DFT results

TaRh [P4/mmm]; LDA; volume 15.0 A^3/atom
WNi4Al3 [I4/mmm]; r²SCAN+rVV10; volume 12.2 A^3/atom
Co2NiGe2 [R3m], at 8 GPa; AM05; volume 11.2 A^3/atom
Sr3In4O9 [R32]; r2SCAN; volume 14.7 A^3/atom
MgTiN2 [R-3m], under an applied pressure of 4.5 GPa; PET-OMAD-S+D3(BJ) (machine-learned potential); volume 9.2 A^3/atom
SnSi5 [P3m1], under biaxial strain of -1.5% in the (0001) plane; r2SCAN; volume 21.8 A^3/atom
Ti3Nb [Cmcm]; r²SCAN+D3(BJ)-ATM+SOC; volume 17.2 A^3/atom
Sc4S [R-3m]; LDA; volume 21.0 A^3/atom
scheelite-type LuVO4 [I41/a]; r²SCAN+D3(BJ)-ATM; volume 11.2 A^3/atom [measured: LuVO4 (I41/amd): volume 12.80 Å³/atom (298 K, diffraction)]
ordered Ba0.5Sr0.5PtGe3 [Amm2]; HISS; volume 20.8 A^3/atom
IrZnCuGa [F-43m]; optB88-vdW; volume 14.0 A^3/atom
KTlSeS [Ima2]; r2SCAN; volume 28.1 A^3/atom
NaMgAuF6 [P312]; HSE06; volume 13.8 A^3/atom
ordered WS1.5Te0.5 [P3m1]; r²SCAN+D3(BJ); volume 19.6 A^3/atom
RbCu4S3 [P4/mmm]; PBEsol; volume 17.3 A^3/atom
AlRh [Cmmm]; r2SCAN; volume 13.2 A^3/atom
In3PAsSb [C2221]; r2SCAN; volume 29.6 A^3/atom
Si4GePt3 [R3]; rMS-RPBEl; volume 16.7 A^3/atom
Zr2PdSb3 [P-4m2]; HSE06; volume 22.2 A^3/atom
Zn3GaAlSe6 [R3m]; r²SCAN+D4; volume 22.5 A^3/atom
TiGe [P63/mmc]; HSE06; volume 17.7 A^3/atom
LaAu2InO4 [P-3m1]; r2SCAN; volume 17.2 A^3/atom
Pb4SeTe3 [P4/mmm], +1.5% biaxial strain in the (110) plane; HSE06; volume 34.3 A^3/atom
Ga2PBi [I-42d]; r2SCAN; volume 25.3 A^3/atom
FrScSe2 [P63/mmc]; SG4; volume 28.7 A^3/atom
MgAl2GeN4 [I-42m], under biaxial strain of +3% in the (100) plane; PBEsol; volume 11.4 A^3/atom
Zr3Ti3CoSe2 [P-62m]; r2SCAN; volume 17.3 A^3/atom
Ti5C2N3 [P-6m2]; HISS; volume 9.9 A^3/atom
AlGa2NAs2 [Imm2]; HSE06; volume 18.1 A^3/atom
ordered Cs0.5Rb0.5CdP [P4mm]; MS-PBEl; volume 30.4 A^3/atom
LuPd2Ag [P4/mmm]; r2SCAN; volume 17.2 A^3/atom
molybdenum dinitride (MoN2) [P-6m2]; r²SCAN+rVV10+SOC; volume 9.4 A^3/atom